Computed values

formula	symmetry	case	theory	remark	result	experimental value
Sc4ZrTaCo6	I4/mmm	-	SevenNet-0 (machine-learned potential)	-	volume 15.3 Å³/atom	-
ordered Mg0.25Cd0.75Te	P-4m2	same cell size and shape as MgZn3Te4	vdW-DF-cx	-	hole mass (harmonic mean over directions) 0.260 m_e	-
WInO4	P-3m1	-	DFT (PBEsol)	-	mean electron effective mass 2.08 m_e	-
LaInS2	R-3m	-	DFT (PBEsol)	-	elastic constant C33 65.48 GPa; elastic constant C44 22.36 GPa; Poisson's ratio (Hill average) 0.296; longitudinal speed of sound in a polycrystal 3.861 km/s; transverse speed of sound in a polycrystal 2.077 km/s; elastic Debye temperature 228.3 K	-
C5H10N10O2	P-1	at 2 GPa	r²SCAN+D3(BJ)	doubtful	hole mass (harmonic mean over directions) 6.523 m_e	-
ZrMo3	Fm-3m	-	PET-OMat-S (machine-learned potential)	-	bulk modulus 195 GPa	-
HfZr2S2Se4	P3m1	-	HSE06+D3(BJ)	doubtful: it includes the strain energy of another functional's geometry	formation energy -1.64 eV/atom	-
Cu6Sn	R-3m	same cell size and shape as Cu6Ge	DFT (r2SCAN)	-	mean distance to the nearest neighbour 2.396 Å; mean distance from the Sn site to its 8 nearest neighbours 2.536 Å	-
HfTiVSe6	Cm	-	HSE06+D3(BJ)	-	calculated band gap 0.00 eV	-
face-centered cubic nickel	-	(110) in-plane biaxial strain of +1%	LDA (VWN)	-	calculated band gap 0.00 eV	unstrained Ni (Fm-3m): band gap = 0 eV (a metal, no gap)
CaSnCl4	C2/m	(100) in-plane biaxial strain of +2.4%	r²SCAN+rVV10	-	calculated smallest direct gap 3.277 eV	-
Cs2AgAuSe2	P-6m2	-	DFT (PBEsol)	without LO-TO splitting	highest zone-center phonon frequency 157 cm-1	-
C2H7N3O2	P-1	-	r²SCAN+D3(BJ)	-	volume 7.6 Å³/atom	volume = 7.98 Å³/atom (293 K, diffraction)
LaCdPSe	R-3m	-	DFT (r2SCAN)	-	elastic constant C33 20.10 GPa; elastic constant C44 8.10 GPa; Poisson's ratio (Hill average) 0.280; longitudinal speed of sound in a polycrystal 2.977 km/s; transverse speed of sound in a polycrystal 1.645 km/s; elastic Debye temperature 179.6 K	-
Al2Ir	I41/amd	-	DFT (r2SCAN)	-	volume 15.5 Å³/atom	-
Rh6PdCu	C2	-	PET-OMAD-S (machine-learned potential)	-	volume 13.4 Å³/atom	-
Nb3WPt8	Immm	-	hybrid DFT (HSE06)	-	formation energy -0.71 eV/atom	-
Li2NiPbO4	P2/m	-	PBEsol+DMFT	-	largest lasting moment of a d shell in the paramagnet 1.885 μB; largest instantaneous moment of a d shell 1.918 μB	-
B6As5Sb	Cm	(001) in-plane biaxial strain of +1%	DFT (PBEsol)	-	calculated smallest direct gap 0.951 eV	-
PbGeTe6	P4/mmm	+1.6% biaxial strain in the (110) plane	DFT (r2SCAN)	-	density of states within about 0.2 eV of the Fermi level 0.385 states/eV per atom; mean in-plane stress, positive in tension 0.779 GPa	-
ErZrCo2	Fm-3m	+1.5% biaxial strain in the (110) plane	PBEsol+DMFT	-	largest lasting moment of a d shell in the paramagnet 0.401 μB; largest instantaneous moment of a d shell 1.474 μB; mass enhancement of the quasiparticles 1.669	-
phosphorus	R-3m	at 4 GPa	HSE06+D3	-	calculated band gap 1.57 eV	P (orthorhombic layered black phosphorus, Cmce) at ambient pressure: band gap = 0.3 eV (electrical measurements)
CoNi3Ag4	R3m	-	DFT (PBEsol)	-	formation energy 0.29 eV/atom	-
V6MoRu	P4/mmm	-	SevenNet-0 (machine-learned potential)	-	bulk modulus 231 GPa	-
AgCuAuSn	Pmmm	-	rVV10	-	formation energy 0.04 eV/atom	-
CdPbF6	R-3	-	DFT (r2SCAN)	-	mean electron effective mass 0.39 m_e	-
ordered Al0.5Ga0.5Te	Cm	(001) in-plane biaxial strain of +3%	HSE06+D3	-	longest distance from Ga to its first shell of neighbours 2.741 Å; strain normal to the (001) plane -1.718 %	-
CaYPTe	R3m	same cell size and shape as CaLaPTe	DFT (r2SCAN)	-	bulk modulus 39 GPa	-
krypton	P63/mmc	-	rev-vdW-DF2	-	hole mass (harmonic mean over directions) 2.090 m_e	-
SrCa7Ni4	P1	+1.5% biaxial strain in the (100) plane	hybrid DFT (HSE06)	-	calculated band gap 0.00 eV	-
Ni5Al	Pmmn	-	EAM (force field)	-	volume 11.6 Å³/atom	-
AgAlS2	Amm2	on the lattice of AgAlSe2	DFT (PBEsol)	-	onset of strong absorption (10 per μm) 2.677 eV	-